DFT results

- cubic titanium tetrabromide: r2SCAN0 calculated band gap 4.99 eV
- CsCeCdSe3 in No. 63, based on the r²SCAN-rVV10 crystal structure: DFT-HSE06 calculated band gap 3.11 eV [experimental value: band gap 2.4 eV (orthorhombic)]
- thallium chloride (TlCl) in No. 221: vdW-DF-cx calculated band gap 1.95 eV [experimental value: band gap 3.25 eV (CsCl structure, 4.2 K, indirect, X6+ to R6-)]
- MgCr2O4 in Fd-3m: optB86b-vdW calculated band gap 1.74 eV [experimental value: MgCr2O4 (Fd-3m): optical gap 1.95 eV (nanostructure, diffuse reflectance)]
- Sr3Cu2Sc2O5S2 in No. 139, at the r2SCAN geometry: HISS calculated band gap 3.72 eV [experimental value: band gap 3.1 eV]
- CdI2-type GeI2 in P-3m1: HSEsol calculated band gap 2.51 eV [experimental value: band gap 2.59 eV (optical measurement)]
- rock-salt sodium bromide, based on the r²SCAN-rVV10 crystal structure: r2SCANh calculated band gap 5.70 eV [experimental value: band gap 7.5 eV (NaCl structure, approximate value)]
- Ba5(BO3)3F in Pnma, on the r2SCAN structure: CAM-B3LYP calculated band gap 8.78 eV [experimental value: optical gap 5.42 eV (orthorhombic, Sr5(BO3)3F type, single crystal, 80 K, optical absorption)]
- bytízite (Cu3SbSe3): r2SCAN0 calculated band gap 2.35 eV [experimental value: band gap 0.95 eV (powder, 295 K, optical absorption edge)]
- gallium phosphide (GaP): HSE06+D3 calculated band gap 2.22 eV [experimental value: band gap 2.26 eV (300 K)]
- ZnCo2O4 in Fd-3m, on the r2SCAN+U structure: DFT-HSE06 calculated band gap 3.95 eV [experimental value: ZnCo2O4 (Fd-3m): band gap 1.3 eV (film, x-ray photoemission and absorption with optical spectroscopy)]
- monazite-type strontium selenate: HSE06+D3 calculated band gap 6.18 eV
- Na3WO4Cl in No. 129: B3LYP calculated band gap 6.49 eV
- C12A7 (Ca12Al14O33) in No. 82, at the r2SCAN geometry: HSE06 with spin-orbit coupling calculated band gap 3.16 eV [experimental value: Ca12Al14O33 (I-43d): band gap 7.0 eV (stoichiometric insulating C12A7, approximate)]
- cyanospinel potassium tetracyanocadmate: B3LYP calculated band gap 8.07 eV
- ilmenite nickel titanate in No. 148, DFT+U geometry obtained with the r2SCAN functional: PBE0 calculated band gap 5.06 eV
- alpha-iron tetraphosphide, at the r2SCAN geometry: LAK calculated band gap 1.57 eV [experimental value: band gap 0.32 eV (monoclinic, 300 K, thermal gap, twice the resistivity activation energy, resistivity vs temperature)]
- Rb3Nb2AsSe11 in No. 9: HSE06+D3 calculated band gap 1.93 eV
- NaH in Fm-3m: DFT-HSE06 calculated band gap 4.81 eV
- NaYbP2S6 in No. 2, at the r2SCAN geometry: HISS calculated band gap 2.00 eV
- NaVSi2O6 in C2/c: vdW-DF2 calculated band gap 0.50 eV
- orthorhombic iodine, based on the r²SCAN-rVV10 crystal structure: HSE06 with spin-orbit coupling calculated band gap 1.43 eV [experimental value: band gap 1.3 eV]
- Pb4(BO3)2(SO4) in No. 14, at the r2SCAN geometry: LAK calculated band gap 3.60 eV [experimental value: band gap 4.03 eV (monoclinic)]
- α-SnS in Pnma: RPBE calculated band gap 1.40 eV [experimental value: band gap 1.1 eV]
- ferberite (iron tungstate), DFT+U geometry obtained with the r2SCAN functional: LC-ωPBE calculated band gap 7.96 eV
- chalcopyrite CdGeAs2 in I-42d, on the r2SCAN+rVV10 structure: DFT-HSE06 calculated band gap 0.51 eV [experimental value: band gap 0.53 eV (chalcopyrite, 298 K)]
- GdCd4O(BO3)3 in No. 8: vdW-DF2 calculated band gap 1.78 eV
- cobalt titanate (CoTiO3) in No. 148, DFT+U geometry obtained with the r2SCAN functional: G0W0@r2SCAN+U with spin-orbit coupling calculated band gap 3.27 eV [experimental value: band gap 2.28 eV]
- Na2CdSnS4 in No. 5, based on the r²SCAN-rVV10 crystal structure: G0W0@HSE06 calculated band gap 3.82 eV
- LiBaB9O15 in No. 167, at the r2SCAN geometry: DFT-HSE06 calculated band gap 7.43 eV
- cadmium tin phosphide chalcopyrite: r2SCAN, corrected for spin-orbit coupling calculated band gap 0.78 eV [experimental value: band gap 1.14 eV]
- KYbW2O8 in C2/c: AM05 calculated band gap 0.00 eV